Sr-fresnoite (Sr2TiSi2O8): theory against experiment

Volume
- measured: 13.38 Å³/atom (293 K, diffraction)
- calculated, rigid-ion Morse (force field): 13.85 Å³/atom
- calculated, PBE: 14.24 Å³/atom
- calculated, r²SCAN: 13.66 Å³/atom
- calculated, SevenNet-l3i5 (machine-learned potential): 14.17 Å³/atom
- calculated, HSE06: 13.75 Å³/atom

Lattice constant a
- measured: 8.32 Å (293 K, diffraction)
- calculated, PBE: 8.514 Å

Lattice constant c
- measured: 5.024 Å (293 K, diffraction)
- calculated, PBE: 5.108 Å